Simulation summary

crystal  symmetry  case  theory  result  experiment
Sn3Ag2Au2  Amm2, No. 38  -  HSE06 hybrid DFT  computed band gap 0.00 eV  -
W2Ta3CN4  P3m1, No. 156  -  PET-OMat-S (machine-learned potential)  lowest optical phonon at the zone centre (negative if imaginary) 72.55 cm⁻¹  -
AgRu3Y2  R-3m, No. 166  -  PET-OMat-S (machine-learned potential)  volume 18.5 Å³ per atom  -
Cr2Mo2C3  C2/m, No. 12  +1.5% uniaxial strain along [010]  OFR2  computed band gap 0.00 eV  -
cesium silicofluoride  Fm-3m, No. 225  +1% biaxial strain in the (111) plane  PET-OMat-S (machine-learned potential)  volume 20.8 Å³ per atom  unstrained Cs2SiF6 (Fm-3m): volume 19.52 Å³/atom (diffraction)
CoNi5  Cmmm  -  GGA-PBEsol  density 9.404 g/cm³; mean distance to the nearest neighbour 2.437 Å; lattice constant a 3.459 Å; lattice constant b 10.39 Å; lattice constant c 3.465 Å; mean distance from the Ni site to its 12 nearest neighbours 2.449 Å  -
Pb2SiTeSe3  P21/m  -  r2SCAN meta-GGA  density 6.438 g/cm³; mean distance to the nearest neighbour 2.494 Å; lattice constant a 7.138 Å; lattice constant b 6.913 Å; lattice constant c 8.849 Å; β of the conventional cell 107.6 °  -
PdCs2F3Br  Amm2, No. 38  -1.5% biaxial strain in the (001) plane  r2SCAN meta-GGA  energy relative to the unstrained cell 1.592 meV/atom; mean in-plane stress, positive in tension -0.566 GPa  -
Pt2MnSc  P4/mmm, No. 123  -3.6% biaxial strain in the (001) plane, other dimensions held  GGA-PBEsol  mean in-plane stress, positive in tension -16.86 GPa  -
ZrBi2Ag2O4Se2  I4/mmm, No. 139  +0.75% biaxial strain in the (001) plane  mBJ  hole mass (harmonic mean over directions) 0.705 m_e  -
Sn2K2O5  C2/m, No. 12  -  r2SCAN meta-GGA  lattice constant a 11.84 Å; lattice constant b 3.907 Å; lattice constant c 7.034 Å; density 4.078 g/cm³; mean distance to the nearest neighbour 2.110 Å; β of the conventional cell 97.88 °  -
Sn2CoFe4  R-3m, No. 166  -  BEEF-vdW  computed band gap 0.00 eV  -
LiNbO3-type lithium metatantalate  -  -1% uniaxial strain along [1-100]  TASK  mean electron effective mass 1.05 electron masses  -
Bi2Ag2Ba2Se3S3  Pm, No. 6  -  HSE06 hybrid DFT  computed smallest direct gap 1.768 eV  -
PdPt2CoGe4  Pm, No. 6  -  PET-OMat-S (machine-learned potential)  lowest optical phonon at the zone centre (negative if imaginary) 64.13 cm⁻¹  -
GdZn2SiGe  P4/nmm  -  GGA-PBEsol  density 7.303 g/cm³; mean distance to the nearest neighbour 2.600 Å; lattice constant a 4.010 Å; lattice constant c 11.00 Å  -